We ran r2SCANh on cubic Mg<sub>12</sub>Zn<sub>3</sub>TcTe<sub>16</sub> (I-43m) and found that its cell volume per atom is 32.8 A^3/atom. We ran r2SCAN (on a learned potential's structures, which DFT didn't relax again where its forces were small, with any size correction from that potential's own relaxations) on cubic Y<sub>2</sub>Ni<sub>2</sub>O<sub>7</sub> (Fd-3m) (ion: Cu, by: interstitial, directions: 1) and found that its E<sub>m</sub> (Cu_i, lowest-barrier path) is 2.89 eV. We ran r²SCAN on Ti2Re2AlC3 (P63/mmc) (remark: the magnetic order is undecided) and found that its total magnetic moment per atom is 0.05 Bohr magnetons per atom. We ran r²SCAN on monoclinic Ca<sub>3</sub>In<sub>4</sub>Ga<sub>2</sub>As<sub>6</sub> (C2/m) and found that its total magnetic moment per atom is 0.00 Bohr magnetons per atom. We ran r²SCAN on trigonal Co<sub>2</sub>Al<sub>2</sub>Ge (P-3m1) and found that its density ρ is 6.15 g/cc, its energy above the convex hull of competing phases is 123 meV/atom, its cohesive energy of the solid is 4.40 eV atom⁻¹ and its Fermi-level density of states is 0.59 per eV per atom. We ran the study of a defect (r2SCAN+rVV10, against HSE06's band edges) on P on S's site in SiS2 (P42/nmc) and found that its defect formation energy at mid-gap under the most favorable growth conditions is 0.89 eV. When a (100) slab of monoclinic Be(HCO<sub>3</sub>)<sub>2</sub> (C2/c) is calculated with r2SCAN+rVV10, the χ (semilocal DFT) is 1.73 eV and the depth of the valence band maximum below the vacuum level in semilocal DFT is 8.14 eV. We ran rev-vdW-DF2 on monoclinic Ta<sub>2</sub>NbS<sub>6</sub> (C2/m) and found that its formation enthalpy is -1.11 eV atom⁻¹. We ran RPBE on a (001) slab of monoclinic Zr<sub>3</sub>Sn<sub>2</sub>ON (P2/m) (slab: large) and found that its E<sub>ads</sub>(H) from RPBE is 0.29 eV. When rhombohedral LiPaO<sub>3</sub> (R-3c) is calculated with r²SCAN, the energy gain upon hole self-trapping is 0.35 eV and the STH level depth is 1.33 eV. We ran r²SCAN on hexagonal NaCu<sub>5</sub> (P6/mmm) and found that its mean specific surface energy of the Wulff polyhedron is 1.26 J/m^2, its fractional area of the dominant set of symmetry-equivalent faces on the Wulff polyhedron is 29 %, its flatness of the crystal's equilibrium form is 1, its elongation ratio of the Wulff shape is 1.19, its Wulff crystal sphericity is 0.96 and its nanoparticle formation energy (size 5 nm) is 0.232 eV atom⁻¹. When Vac<sub>O</sub><sup>0</sup> in rhombohedral Pb<sub>3</sub>Sc<sub>4</sub>O<sub>12</sub> (R3) (O-rich) is calculated with r²SCAN, the energy of formation is 1.78 eV. When CaNi14FeO16 (Cmmm) is calculated with r2SCAN+U, the maximum atomic magnetic moment μ<sub>max</sub> is 3.42 Bohr magnetons, the saturation magnetisation μ_0M_s is 0.15 T and the min(E<sub>non</sub>-FM) − E<sub>FM</sub> is -93 meV per magnetic atom. We ran optB86b-vdW on the (0001) surface of Al7Ge13Si4Te8 (P3m1) and found that its surface energy per unit area is 0.16 J/m^2. We ran r²SCAN on monoclinic Al<sub>8</sub>Mo<sub>11</sub>ReN<sub>24</sub> (C2) and found that its surface energy of the most stable facet and termination in the N-rich limit is 1.46 J/m^2 and its electron work function for the energetically most favorable surface orientation and termination in the nitrogen-rich limit is 4.78 eV. When a (11-24) slab of hexagonal KBeP (P6<sub>3</sub>/mmc) is calculated with r²SCAN, the valence band maximum below the vacuum level is 3.50 eV. When a (40-41) slab of rhombohedral Tl<sub>3</sub>Sc<sub>5</sub>O<sub>12</sub> (R-3) is calculated with r²SCAN, the surface energy per unit area is 0.88 J/m^2. We ran the study of doping limits (r2SCAN, against HSE06's band edges) on tetragonal ordered In<sub>0.8</sub>Al<sub>0.2</sub>As (I-4m2) and found that its p-type doping limit above the VBM is -0.47 eV and its n-type doping limit below the conduction band minimum is -1.01 eV. In the lab, RbClO4 (Pnma) shows a volume of 16.82 Å³/atom (diffraction). We ran r2SCAN+rVV10 on RbClO4 (Pnma) and found that its cell volume per atom is 16.0 A^3/atom. We ran r²SCAN on a (10-11) slab of rhombohedral Sr<sub>4</sub>CeO<sub>6</sub> (R-3c) and found that its surface energy per unit area is 0.77 J/m^2. We ran r²SCAN on monoclinic Y<sub>7</sub>Th<sub>2</sub>C<sub>3</sub>N<sub>3</sub>F<sub>6</sub> (Cm) and found that its modulus of rigidity is 78 GPa and its Young's modulus (Y) is 195 GPa. When rhombohedral SrLaAlGeO<sub>6</sub> (R3) is calculated with r²SCAN, the total magnetic moment per atom is 0.00 Bohr magnetons per atom. When monoclinic CoTaTe<sub>2</sub> (P2<sub>1</sub>/c) is calculated with r²SCAN, the formation enthalpy is -0.31 eV atom⁻¹. When tetragonal Na<sub>3</sub>Sr<sub>4</sub>AgTe<sub>4</sub>F<sub>4</sub> (P-42m) is calculated with r2SCAN+rVV10, the cell volume per atom is 23.7 A^3/atom. When Ba4Pu2HfO10 (P21/c) is calculated with HSE06, the theoretical direct band gap is 2.70 eV and the theoretical fundamental gap including spin–orbit effects is 2.55 eV. When monoclinic Bi<sub>15</sub>Te<sub>22</sub> (Cm) is calculated with r2SCAN+rVV10, the total magnetic moment per atom is 0.00 Bohr magnetons per atom. We ran r²SCAN on tetragonal ZnIn<sub>2</sub>SnP<sub>4</sub> (I-42m) and found that its total magnetic moment per atom is 0.00 Bohr magnetons per atom. We ran r²SCAN on tetragonal ordered Sr<sub>2</sub>Ge<sub>0.5</sub>Si<sub>0.5</sub> (P4/mmm) and found that its theoretical band gap is 0.51 eV. When orthorhombic Ru<sub>3</sub>Sn (Cmcm) is calculated with LDA, the total magnetic moment per atom is 0.00 Bohr magnetons per atom. We ran r2SCAN+rVV10 on a (001) slab of triclinic GaSe<sub>2</sub> (P-1) and found that its surface energy per unit area is 0.32 J/m^2. We ran r²SCAN on Co3As (Cmcm) (remark: the magnetic order is undecided) and found that its total magnetic moment per atom is 0.00 Bohr magnetons per atom. When tetragonal HgCdSnGeAs<sub>4</sub> (I-4) is calculated with r2SCAN+rVV10, the theoretical band gap is 0.00 eV.